| crystal | symmetry | system | method | remark | result | lab value |
|---|---|---|---|---|---|---|
| WRu4Al3 | I4/mmm | -2.25% uniaxial strain along [100], other dimensions held | PBEsol | without LO-TO splitting | highest phonon wavenumber at q = 0 (without LO–TO splitting) 383 cm⁻¹ | - |
| CoBiS | Pmn21 | - | HSE06 | - | formation energy per atom -0.2 eV/atom | - |
| caesium hexafluorohafnate (Cs2HfF6) | P-3m1 | - | r²SCAN | - | density 5.287 g cm⁻³; average nearest-neighbor distance 2.250 Å; lattice parameter a 6.381 Å; c lattice constant 4.973 Å; mean distance between the cesium site and the 12 closest atoms 3.209 Å | a = 6.39, c = 5 Å (diffraction) |
| MoPt2 | Immm | -3% uniaxial strain along [010] | OFR2 | - | calculated band gap Eg 0.0 eV | - |
| Sr2MgSb2 | Cmc21 | - | r2SCAN+SOC | - | mean atomic volume 34 A^3/atom | - |
| Zr3S3Se2Te | P3m1 | (0001) in-plane biaxial strain of -2.4%, no out-of-plane cell relaxation | HSE06+D3(BJ) | - | average DOS within approximately ±0.2 eV of the Fermi level 0.150 states/eV per atom; strain energy per atom 11.11 meV per atom; mean biaxial stress (tension positive) -3.521 GPa | - |
| TaMn4Ru | F-43m | -1% equibiaxial strain in (111) | r²SCAN | - | mean atomic volume 12 A^3/atom | - |
| Ru2IrNi2Al5 | P4mm | - | PBEsol | - | K0 203 GPa | - |
| Ba2ZnCuP2 | P-6m2 | - | HSE06 | - | lowest optical phonon frequency at Γ (imaginary shown as negative) 69.23 cm⁻¹ | - |
| NaNbO3 | P4mm | - | r²SCAN | without LO-TO splitting | highest phonon wavenumber at q = 0 (without LO–TO splitting) 675 cm⁻¹ | - |
| Rh3Pt | I4/mmm | - | SCAN | - | mean atomic volume 14 A^3/atom | - |
| Ag2NaInI4 | P2/m | - | r2SCAN+SOC | doubtful: it includes the strain energy of another functional's geometry | formation energy per atom -0.7 eV/atom | - |